Computed values

With DFT (PBE), we obtain for GdNi [Cmcm, orthorhombic] a net magnetization of 3.61 μB/atom. Measurements on GdNi (Cmcm) find a saturation moment per atom of 3.6 μB (orthorhombic CrB type, earlier magnetization measurement).

With r2SCAN meta-GGA, we obtain for chromium nitride [Fm-3m, cubic] (fixed NbN cell) a net magnetization of 1.50 μB/atom.

Calculations on Ce2AsO2 [I4/mmm, tetragonal] with DFT (PBEsol) yield a net magnetization of 0.20 μB/atom.

Calculations on ZnMnSSe [R3m, rhombohedral] with PBE+rVV10L yield a net magnetization of 0.00 μB/atom.

With DFT (PBEsol), we obtain for Ta5V5N12 [P321, trigonal] a net magnetization of 0.09 μB/atom.

Calculations on Co3Ni3PdZn [P4mm, tetragonal] with AM05 yield a net magnetization of 0.86 μB/atom.

With PW91, we obtain for Sr3CdFe2O6 [C2/m, monoclinic] ((100)-plane biaxial strain: -1.6%) a net magnetization of 0.56 μB/atom.

With DFT (PBEsol), we obtain for Tl2OsCl3Br3 [Fmm2, orthorhombic] ((001) biaxial strain, ε∥ = +3.6%, ε⊥ = 0) a net magnetization of 0.22 μB/atom.

With PBE0, we obtain for CuFeC2O6 [R-3, rhombohedral] a net magnetization of 0.50 μB/atom.

With PW91, we obtain for MnCoNi6 [P4/mmm, tetragonal] a net magnetization of 1.07 μB/atom.

With PBE+U, we obtain for Sr3Cr2MoO9 [P63/mmc, hexagonal] a net magnetization of 0.00 μB/atom.

Calculations on PdNiAg2 [Pmmm, orthorhombic] ((010)-plane biaxial strain: -0.8%) with r2SCAN meta-GGA yield a net magnetization of 0.20 μB/atom.

Calculations on NaTlNiO2 [P21/c, monoclinic] with r2SCAN meta-GGA yield a net magnetization of 0.00 μB/atom.

With DFT (PBEsol), we obtain for Sr2HfRuO6 [C2/m, monoclinic] ((001) biaxial strain, ε∥ = +4.5%, ε⊥ = 0) a net magnetization of 0.20 μB/atom.

Calculations on La2FeTl10 [I4/mmm] with DFT (PBE) yield a net magnetization of 0.00 μB/atom.

With HSE03, we obtain for Co3Cu3Cd2N2 [P-4m2, tetragonal] ((001)-plane biaxial strain: +0.8%) a net magnetization of 0.47 μB/atom.

Calculations on PbReSe4 [P3m1, trigonal] (pressurized to 0.5 GPa) with rev-vdW-DF2 yield a net magnetization of 0.11 μB/atom.

With DFT (PBEsol), we obtain for LiCr3O8 [Pnnm, orthorhombic] (ferromagnetic) a net magnetization of 0.25 μB/atom.

Calculations on lanthanum titanium trioxide [P-3m1, trigonal] with HSE06 hybrid DFT yield a net magnetization of 0.20 μB/atom. When LaTiO3 (phase not stated) is measured, the saturation moment per atom is 0.0014 μB (polycrystal, 4.2 K, weak ferromagnet, approximate value).

With r2SCAN meta-GGA, we obtain for CaSb2Co2O7 [C2] a net magnetization of 0.00 μB/atom.

Calculations on spinel ZnCr2S4 [Fd-3m] (-1.5% uniaxial strain along [001]) with PBE0 yield a net magnetization of 0.86 μB/atom. As measured, unstrained ZnCr2S4 (Fd-3m) has a saturation moment per atom of 0.8571 μB (single crystal, in a saturating field, 1.5 K, pulsed-field magnetisation).

Calculations on Ru2FeSn [Fm-3m] with DFT-LDA yield a net magnetization of 0.96 μB/atom. As measured, Ru2FeSn (Fm-3m) has a saturation moment per atom of 0.825 μB (Heusler, 77 K, in a field of 7 kOe).

With MS2, we obtain for CrHfCN [R3m] (remark: not the ground state) a net magnetization of 0.65 μB/atom.

With PBE+D3(BJ), we obtain for Cd3Cu5O8 [Imm2, orthorhombic] (fixed Cd3Sn5O8 cell) a net magnetization of 0.03 μB/atom.

With PBE+U, we obtain for BaFeBO4 [Cccm, orthorhombic] a net magnetization of 0.00 μB/atom.

With DFT-LDA, we obtain for La2NiTiO6 [P4/mmm, tetragonal] a net magnetization of 0.05 μB/atom.

With PW91, we obtain for a nanosheet of Mn2P2S3Te3 (in-plane εxx = εyy = +4%) a net magnetization of 0.88 μB/atom.

Calculations on CrGa2O4 [Fd-3m] with r2SCAN meta-GGA (remark: not the ground state) yield a net magnetization of 0.00 μB/atom.

Calculations on a nanosheet of V2MoReSeS7 with DFT (PBEsol) yield a net magnetization of 0.08 μB/atom.

With r2SCAN meta-GGA, we obtain for SrCrSiO5 [C2/c, monoclinic] a net magnetization of 0.25 μB/atom.

Calculations on CuMn2BiTe4 [Cm, monoclinic] with DFT (PBE) yield a net magnetization of 1.25 μB/atom.

Calculations on Fe6CoPt [P4/mmm, tetragonal] (under uniaxial strain of -2% in the [110] direction) with DFT (PBE) yield a net magnetization of 2.28 μB/atom.